DFT results

CaPbTi2O6 (space group P4mm), at 10 GPa by PBE (remark: doubtful) -> harmonic mean of the directional hole effective masses 0.855 mₑ
InAl3O6 (space group R3, rhombohedral), +2% biaxial strain in (0001), no Poisson relaxation by PBEsol -> lowest zone-centre optic mode frequency (negative when imaginary) 168.2 cm-1, mean clamped-ion dielectric constant 3.789, directionally averaged long-wavelength refractive index 1.946, extraordinary minus ordinary refractive index -0.036
Fe6ZnSi (space group P2/m, monoclinic) by PBE -> net magnetization 1.7 μB/atom
NiAs-type MoN, +1% biaxial strain in (0001), no Poisson relaxation by LDA -> DOS within ~0.2 eV of EF 0.473 states/eV per atom, Fermi velocity averaged over the Fermi surface 6.856 10⁵ m/s
Pd3Co3GeSi2 (space group P-6, hexagonal) by PBEsol -> atomic volume 13 Å3/atom
MgSnO2 (space group P4mm), at 6 GPa by r2SCAN+D3(BJ) -> atomic volume 15 Å3/atom
In5P2As3 (space group Imm2, orthorhombic), +1.5% (010) biaxial strain by HSE06 -> theoretical lowest direct bandgap 0.528 eV; vs experiment: In5P2As3 (alloy, F-43m): band gap 0.79 eV (film, 77 K, photoluminescence)
MnP-type FeAs (space group Pnma), +1.5% biaxial strain in the (100) plane by PBE (remark: doubtful) -> DOS within ~0.2 eV of EF 0.355 states/eV per atom
cubic BAs (space group F-43m, cubic) by rev-vdW-DF2 -> atomic volume 14 Å3/atom; vs experiment: volume 13.63 Å³/atom (diffraction)
SnSi4C (space group Cm, monoclinic), -0.75% (010) biaxial strain by PBE (remark: doubtful) -> DOS within ~0.4 eV of EF 0.113 states/eV per atom
Zr2CN (space group Fd-3m) by PET-OMAD-S (machine-learned potential) -> E_f -1.5 eV atom⁻¹
LiMgF3 (space group Cmcm, orthorhombic) by PBE -> a 2.924 Å, unit cell dimension b 9.504 Å, unit cell dimension c 7.343 Å, ρ_calc 2.872 g/cm³, average nearest-neighbor distance ⟨dNN⟩ 1.986 Å
HgZnTe2 (space group P3m1, trigonal) by PET-OMAD-S (machine-learned potential) (remark: without LO-TO splitting) -> highest phonon wavenumber at q = 0 (without LO–TO splitting) 171 cm-1
MgPtMnO4 (space group Imma, orthorhombic), ferromagnetic configuration by PBE+U -> net magnetization 0.4 μB/atom
BiRuO3 (space group R3c, rhombohedral) by PBEsol -> atomic volume 12 Å3/atom
CoRhAs (space group P-62m), at 2 GPa by PBEsol -> atomic volume 13 Å3/atom; vs experiment: CoRhAs (Pnma) at ambient pressure: volume 12.99 Å³/atom (diffraction)
Cr3Ge2 (space group P-6m2, hexagonal) by PBEsol -> atomic volume 13 Å3/atom
ZnGeN2 (space group P3m1), on the lattice of ZnSiN2 by PBE -> lowest zone-centre optic mode frequency (negative when imaginary) 105.7 cm-1
Li7VO6 (space group R3) by PBEsol -> atomic volume 9 Å3/atom
WMoTe4 (space group Pmma, orthorhombic) by rVV10 -> incompressibility 40 GPa
Zr9W3MoCo (space group P63/mmc, hexagonal) by PBE -> atomic volume 20 Å3/atom
cubic BaZrO3 (space group Pm-3m), +1.2% uniaxial strain along [001] by rigid-ion Morse (force field) -> atomic volume 15 Å3/atom; vs experiment: unstrained BaZrO3 (Pm-3m): volume 14.73 Å³/atom (diffraction)
Nb2WTiO8 (space group Pm, monoclinic), -0.8% (001) biaxial strain by r2SCAN -> maximum first-shell Ti–neighbour separation r_max 2.017 Å, (001) out-of-plane strain 0.946 %
Hf2SSe2Te (space group P3m1), at 2 GPa by optB86b-vdW -> DOS within ~0.2 eV of EF 0.215 states/eV per atom
Cs3NbO8 (space group I-42m, tetragonal) by PBE0@PBE -> theoretical band-gap energy 5.9 eV
AgAl2Au (space group Cmmm) by PBE -> theoretical band-gap energy 0.0 eV
B2 GaRu by PW91 -> atomic volume 14 Å3/atom; vs experiment: volume 13.64 Å³/atom (diffraction)
NbSbBr (space group P3m1), +1% biaxial strain in the (0001) plane by vdW-DF-cx -> theoretical band-gap energy 0.0 eV
B2 YZn (space group Pm-3m, cubic) by PET-MAD-S 1.6 (machine-learned potential) (remark: without LO-TO splitting) -> highest phonon wavenumber at q = 0 (without LO–TO splitting) 143 cm-1
InCu3O2 (space group R-3m) by PW91 -> atomic volume 17 Å3/atom
wurtzite ZnTe (space group P63mc), -1.5% biaxial strain in the (0001) plane by PBEsol (remark: doubtful) -> mean clamped-ion dielectric constant 8.770, directionally averaged long-wavelength refractive index 2.961; vs experiment: unstrained ZnTe (F-43m): refractive index 2.98 (visible); unstrained ZnTe (cubic, F-43m): electronic permittivity 7.3 (300 K)
TiVW (space group Imma, orthorhombic) by PBEsol -> DOS within ~0.2 eV of EF 1.358 states/eV per atom